1. Ti2WMn2C2 in I4/mmm: PBEsol shear modulus 142 GPa, Young's modulus 356 GPa
2. potassium chlorate(V) (KClO3) in I-43m, #217: r2SCAN energy of formation -0.84 eV/atom; vs observed: KClO3 (P21/m): formation enthalpy -397.7 kJ/mol, or -0.8244 eV/atom (298.15 K, National Bureau of Standards evaluation of thermochemical measurements)
3. NbV5Hg2 in P-4m2, #115: r2SCAN volume 16.2 Å³/atom
4. GaZr2MoN5 in P1, #1, ISPIN = 1: r2SCAN density 6.17 g/cm³, cohesive energy 5.95 eV/atom
5. niobium(IV) oxide (NbO2) in P42/n, #86: r²SCANh computed least direct gap 1.66 eV, density 4.82 g/cm³, energy above competing phases 125 meV/atom; vs observed: NbO2 (I41/a): density 5.9 g/cm³ (single crystal, 293 K)
6. ZrFeAl4 in P4/mmm, #123: the RPA on the volume (on r²SCAN's orbitals) volume by the RPA 15.91 Å³ per atom
7. SrGa2Ge2O8 in P21/c, #14: r2SCAN energy of formation -2.21 eV/atom
8. SrY2NiO5 in Pnma, #62: r²SCAN+U largest atomic moment 1.63 μB, magnetisation 0.00 T, lead of parallel spins over the best other order -31 meV per magnetic atom
9. Li2NiMn2AlO8 in C2/m, #12, elements: Al and Ni: r²SCAN+U energy of the cheapest swap of Al and Ni 0.17 eV
10. FeTa2Te6 in C2/m, #12: r²SCAN+rVV10 largest atomic moment 2.77 μB, magnetisation 0.00 T, size of the spin polarisation at Fermi level 0.00 %, lead of parallel spins over the best other order -56 meV per magnetic atom
11. TiFeAl in Imma, #74: r2SCAN density 5.03 g/cm³, energy above competing phases 22 meV/atom, cohesive energy 4.66 eV/atom, states at Fermi level 0.52 per eV per atom
12. NaLiHgO2 in P4/nmm, (101) surface: r2SCAN surface energy 0.45 J/m2